Within DFT-r2SCAN, TbSiBO5 (space group P21/c) is found to have a ΔEf of -3.25 eV per atom.
Sr4As2O (space group I4/mmm) was studied in DFT-r2SCAN, where its ρ equals 4.46 g/cm^3, its signed distance to the hull of all other phases (positive above) equals -41 meV/atom and its cohesive energy equals 4.10 eV per atom.
Li2SrSiS4 (space group I-42m) was studied in DFT-r2SCAN, where its volume per atom equals 20.5 A^3/atom.
Within linear response in r2SCAN, NbSiAs (space group P4/nmm) is found to have an electron-phonon mass enhancement parameter λ at the r2SCAN level of 0.16.
Within DFT-r2SCAN, TiNb10Cu (space group P3m1) (remark: the magnetic order is undecided) is found to have a net magnetization of 0.04 μB per atom.
Within DFT-r2SCAN, KNa2Tl2 (space group R-3m) is found to have a ΔEf of -0.12 eV per atom.
Within DFT-r2SCAN, Ti5Tc2Zn (space group P4/mmm) is found to have a volume per atom of 15.6 A^3/atom.
Within DFT-r2SCAN, LiCaSb (space group P-62m) is found to have a volume per atom of 25.1 A^3/atom.
Within DFT-r2SCAN, CaBN (space group Cmcm) is found to have a ρ of 2.86 g/cm^3, a cohesive energy of 5.39 eV per atom and a DOS at EF of 0.196 per eV per atom.
Within DFT-r2SCAN, AcBiTe (space group I4/mmm) is found to have a ΔEf of -1.43 eV per atom.
Experiment gives HgSe (F-43m) a formation enthalpy of -46 kJ/mol (298 K, thermochemical tables). Within r2SCAN+rVV10, cinnabar-type mercury selenide is found to have a ΔEf of -0.25 eV per atom.
In the lab, MoTe2 (P63/mmc) shows a static permittivity of 22.3 (2H, in the basal plane, infrared reflectivity). MoTe2 (space group P63/mmc) was studied in HSE06+D3, where its static εr equals 17.9.
LuYRuPt (space group F-43m) was studied in DFT-r2SCAN, where its calculated electronic band gap equals 0.00 eV.
Within an optimally tuned hybrid (PBE-based), RbGeBr3 (space group R3m) is found to have a tuned short-range Hartree–Fock exchange fraction of 42.4 % and a spread of the Wannier function used for tuning of 1.78 Å².
Within r2SCAN+rVV10, InSn2Cl5 (space group P21/c) is found to have a calculated Kane energy at the minimum direct band gap of 0.00 eV.
Experimentally, FePt (L1_0 tetragonal, P4/mmm) has a bulk modulus of 231 GPa (300 K, high-pressure synchrotron powder XRD). Within DFT-r2SCAN, L10 iron platinum is found to have an incompressibility of 218 GPa.
In3Ga2Cl7 (space group R3) was studied in optB86b-vdW, where its calculated electronic band gap equals 2.62 eV.
Within DFT-r2SCAN, spinel sodium tungstate is found to have a clamped-ion dielectric permittivity ε(∞) of 2.73, a min ω_opt(Γ) of 95 cm-1 and a highest zone-centre phonon wavenumber with the longitudinal-optical (LO) correction of 942 cm-1.
Within PBE0, SrBeO2 (space group R-3c) is found to have a calculated Eg^dir of 6.27 eV and a ρ of 4.08 g/cm^3.
Within DFT-r2SCAN, BaBiO2Cl (space group Cmcm) is found to have a clamped-ion dielectric permittivity ε(∞) of 3.87, a min ω_opt(Γ) of 78 cm-1, a highest zone-centre phonon wavenumber with the longitudinal-optical (LO) correction of 583 cm-1 and an average frequency of the IR-active modes of 129 cm-1.
Within r2SCAN+rVV10, Cs2GeSbAs (space group Ima2) is found to have a ΔEf of -0.50 eV per atom.
Within DFT-r2SCAN, Hf2InC MAX phase (space group P63/mmc) is found to have a square root of the Fermi-surface average of v_F² of 7.15 10⁵ m/s.
Within HSE06, of the electrons alone, at long wavelengths, tetraphosphorus heptoxide (space group P1) is found to have a birefringence of 0.145 and a real part of the refractive index of 1.575.
Within r2SCAN with independent particles and HSE06's gap, scheelite-type thorium germanate is found to have an Abbe number of 51.1.
Mg2ScSbO6 (space group R3) was studied in DFT-r2SCAN, where its pressure derivative of the average refractive index (dn/dP) equals -0.67 10⁻³ per GPa, its maximum stress-optic coefficient equals 4.68 per TPa, its maximum M2 (longitudinal acoustic mode) equals 0.63 10⁻¹⁵ s³/kg and its maximum Brillouin figure of merit n⁷p²/(ρv) equals 10.4 10⁻⁹ m² s/kg.
LaOS (space group Cmce) was studied in DFT-r2SCAN, where its shear modulus equals 43 GPa and its E-modulus equals 111 GPa.
NaBa2N (space group P-3m1) was studied in DFT-r2SCAN, where its ρ equals 3.54 g/cm^3, its signed distance to the hull of all other phases (positive above) equals 4 meV/atom, its cohesive energy equals 2.92 eV per atom and its DOS at EF equals 0.57 per eV per atom.
Within r2SCAN+rVV10, Ba3Ag2Te6 (space group Imm2) is found to have a calculated Kane energy at the minimum direct band gap of 0.00 eV.
Within DFT-r2SCAN, SrGe2B2O8 (space group Pnma) is found to have a CBM effective mass of 0.54 m₀.
hexagonal rhenium diboride was studied in DFT-r2SCAN, where its net magnetization equals 0.00 μB per atom.
Within DFT-r2SCAN, AlHS2 (space group Pna21) is found to have a ΔEf of -0.81 eV per atom.
Within DFT-HSE06, HfSnTe4 (space group Pmn21) is found to have a calculated Eg^dir of 0.95 eV.